DFT results

When Ta2Zn3O8 in C2/c, no. 15 is calculated with PBEsol, the density is 7.17 g/cm³ and the energy above competing phases is 1 meV/atom. When W3Ta in Immm, no. 71 is calculated with r²SCAN+rVV10, the shear modulus is 135 GPa and the Young's modulus is 351 GPa. When Y3GaSe2 in Immm is calculated with r2SCAN, the product of λ and the phonons' mean square energy in r2SCAN, with any correction for spin-orbit coupling is 51 meV² and the logarithmic mean energy of the phonons that couple is 16.4 meV. We ran r2SCAN on Fe2MgO4 in P4_122, no. 91 and found that its volume is 10.4 Å³ per atom. Experimentally, it has a volume of 9.98 Å³/atom (diffraction). When the PdFe2 (210) surface in Fd-3m, no. 227 is calculated with r2SCAN, the work function is 4.17 eV. We ran r2SCAN on delafossite-type TaCuN2 and found that its net magnetic moment is 0.00 μB per atom. We ran r2SCAN on SrTa4O10 in P1 and found that its density is 8.55 g/cm³, its energy above competing phases is 176 meV/atom and its cohesive energy is 7.07 eV/atom. We ran r2SCAN on CaZn in Cmcm and found that its net magnetic moment is 0.00 μB per atom. When BiS2 in C2/m, no. 12 is calculated with HSE06 with spin-orbit coupling, the inversion energy by HSE06 (negative if inverted) is 1.23 eV, the band gap by HSE06 with spin-orbit coupling is 1.19 eV and the topological band gap by HSE06 is 0.00 eV. When Co7Fe in Fm-3m, no. 225 is calculated with revTPSS, the formation energy is 0.01 eV per atom. When MgBi2Te4 in R-3m, no. 166 is calculated with rev-vdW-DF2, the volume is 32.5 Å³ per atom. When BeLi2SiS4 in I-4, no. 82 is calculated with DD-r²SCANH, the calculated band gap is 5.00 eV. When Ti5Si3C in P6_3/mcm, no. 193 is calculated with r2SCAN, the mean ε2 of the transitions between bands from 800 to 2500 nm is 27.3, the mean absorption of a small sphere in water from 700 to 1350 nm is 5.0 μm² per μm³ and the mean absorption of a small sphere in water from 400 to 700 nm is 12.9 μm² per μm³. We ran r2SCAN on MoGeSi in I4mm, no. 107 and found that its width of the hyperbolic range of photon energy is 0.00 eV, its chroma C* is 3, its lightness L* is 78.5, its redness a* is -3, its yellowness b* is 0.0 and its least plasma energy over polarisations is 2.03 eV. We ran HSE06+D3, of the electrons alone, at long wavelengths on CdI2-type SiS2 in P-3m1, no. 164 and found that its birefringence is 0.495 and its refractive index is 2.521. When Ti3Sr2O8 in C2/m, no. 12 is calculated with G0W0@r²SCAN (with r²SCAN's spin-orbit coupling added), the calculated least direct gap by G0W0 with spin-orbit coupling is 5.12 eV and the calculated excess of the least direct gap over the band gap by G0W0 with spin-orbit coupling is 0.17 eV.